DFT-PBEsol gives Rb2KNa3F6 (space group C2) a direction-averaged optical dielectric constant of 2.009 and a directionally averaged long-wavelength refractive index of 1.417.

DFT (LDA) gives cubic potassium tantalum oxide ([001], [110] shear strain component = +1.8%) a direction-averaged optical dielectric constant of 5.527 and a directionally averaged long-wavelength refractive index of 2.351. As measured, unstrained KTaO3 (Pm-3m) has an electronic permittivity of 4.592 and a refractive index of 2.152 (single crystal, refractive index at 1539 nm).

DFT-PBEsol gives Zn2Cd3SeS4 (space group Cm) (remark: doubtful) a direction-averaged optical dielectric constant of 6.586 and a directionally averaged long-wavelength refractive index of 2.566.

DFT-PBEsol predicts that BeCdSeTe (space group Pmm2) (+1.5% uniaxial strain along [001], other dimensions held) (remark: doubtful) has a direction-averaged optical dielectric constant of 7.981 and a directionally averaged long-wavelength refractive index of 2.825.

DFT-r2SCAN gives CaMgTl2BrCl5 (space group P1) (remark: doubtful: the cells may differ in a second way, such as a distortion that only some of them made, so their differences needn't come from the stated change) a direction-averaged optical dielectric constant of 3.451.

DFT-r2SCAN predicts that PbCd3SeS3 (space group Cm) has a direction-averaged optical dielectric constant of 6.095 and a directionally averaged long-wavelength refractive index of 2.469.

r2SCAN+D3(BJ) predicts that La6MoO12 (space group #148) (+0.75% biaxial strain parallel to (10-10)) has a direction-averaged optical dielectric constant of 4.564 and a directionally averaged long-wavelength refractive index of 2.136.

GAM gives KBa2BiO5 (space group #71) a direction-averaged optical dielectric constant of 4.106 and a directionally averaged long-wavelength refractive index of 2.026.

DFT-PBEsol gives K2CaI3Br (space group #8) a direction-averaged optical dielectric constant of 3.427 and a directionally averaged long-wavelength refractive index of 1.851.

r2SCAN+D3(BJ)-ATM gives YScGa2N4 (space group #99) (remark: doubtful) a direction-averaged optical dielectric constant of 8.484 and a directionally averaged long-wavelength refractive index of 2.913.

DFT-PBEsol gives brownmillerite Sr2In2O5 (space group Ima2) (+1.6% uniaxial strain along [100]) (remark: doubtful) a direction-averaged optical dielectric constant of 4.322 and a directionally averaged long-wavelength refractive index of 2.079.

r2SCAN+D3(BJ)-ATM gives BaZnTe2O7 (space group #40) a direction-averaged optical dielectric constant of 3.976 and a directionally averaged long-wavelength refractive index of 1.994.